Crystal & Symmetry & Case & experiment & Functional & Remark & Result \\
\hline
Cs$_{2}$K$_{2}$HgSb$_{2}$ & R$\bar{3}$m & - & - & r²SCAN & - & softest optical mode frequency at q = 0 (negative if unstable) 19.57 1/cm \\
MgCu2Zn3O6 & P31m & - & - & r²SCAN & - & a 5.537 Å; cell parameter along the c axis 5.290 Å; theoretical density 5.244 g cm⁻³; avg. NN distance r$_{NN}$ 1.953 Å \\
YLiO2 & P63/mmc & - & - & CAM-B3LYP & - & theoretical direct band gap 8.021 eV \\
CoPd2Ni3GeSi5 & Pmm2 & - & - & r²SCAN & - & mean atomic volume 12.5 Å3/atom \\
HfTa$_{2}$SiC$_{4}$ & P3m1 & - & - & r²SCAN & - & elastic tensor component C$_{33}$ 268.5 GPa; elastic tensor component C$_{44}$ 57.13 GPa; ν (Hill average) 0.332; polycrystalline P-wave velocity 5.513 km s⁻¹; polycrystalline shear wave velocity 2.767 km s⁻¹; Debye characteristic temperature from elastic data 387.9 K \\
wurtzite cadmium sulphide & P6$_{3}$mc & - & a = 4.14, c = 6.75 Å (wurtzite), density 4.82 g/cm³ (hexagonal, 298 K) & HSE & - & a 4.173 Å; cell parameter along the c axis 6.780 Å; theoretical density 4.693 g cm⁻³; avg. NN distance r$_{NN}$ 2.550 Å; shortest center-to-vertex distance in the Cd coordination polyhedron 2.550 Å; longest Cd–X distance (X = first-shell neighbor) 2.556 Å \\
manganese tetraboride & Immm & (100) plane strained biaxially by -2.4% & unstrained MnB4 (C2/m): volume 7.33 Å³/atom (diffraction) & r²SCAN & - & mean atomic volume 7.0 Å3/atom \\
SnGe & C2/m & (001) plane strained biaxially by -1.6% & - & vdW-DF2 & - & theoretical electronic band gap 0.00 eV \\
B$_{7}$N$_{3}$Sb$_{2}$As$_{2}$ & P1 & - & - & PBEsol+D3 & doubtful & electron band mass 0.37 m0 \\
CaNi$_{2}$Pd$_{2}$Ga$_{6}$ & Amm2 & - & - & GGA-PBEsol & - & electronic DOS in a window of about ±0.4 eV centered on the Fermi energy 0.378 states/eV per atom \\
Al$_{3}$PtAu$_{2}$ & P4/mmm & - & - & MACE-MPA-0 (machine-learned potential) & doubtful: it relaxed to a cell whose proportions differ from the given one's by over 8% & softest optical mode frequency at q = 0 (negative if unstable) 32.78 1/cm \\
VRe$_{2}$ & Fd$\bar{3}$m & - & - & GGA-PBEsol & - & electronic DOS in a window of about ±0.2 eV centered on the Fermi energy 1.232 states/eV per atom; electron spin polarization in an energy window around E$_{F}$ -4.68 %; Hill shear modulus 92.44 GPa; Young's modulus E in the Hill approximation 249.6 GPa; elastic tensor component C$_{11}$ 353.6 GPa; elastic tensor component C$_{12}$ 239.5 GPa \\
PbMn2Cl6 & P-31m & - & - & GGA-PBEsol & - & elastic tensor component C$_{44}$ 18.10 GPa; largest on-site spin moment 4.400 μB; E$_{MCA}$ (positive: easy axis, negative: easy plane) -0.041 meV atom⁻¹; magnetocrystalline anisotropy constant K (K > 0 for an easy axis) -0.265 MJ/m³; orbital magnetic moment of the most magnetic element 0.005 μB; ν (Hill average) 0.343 \\
Sn$_{2}$Pb$_{3}$STe$_{4}$ & C2/m & - & - & SevenNet-l3i5 (machine-learned potential) & without LO-TO splitting & highest phonon wavenumber at q = 0 (without LO–TO splitting) 159 1/cm \\
Au$_{2}$GaBSe$_{4}$ & Ama2 & - & - & GGA-PBEsol & - & mean atomic volume 21.7 Å3/atom \\
Mg$_{2}$Pt$_{9}$Ir & P4/mmm & - & - & LDA & doubtful & largest on-site spin moment 0.000 μB \\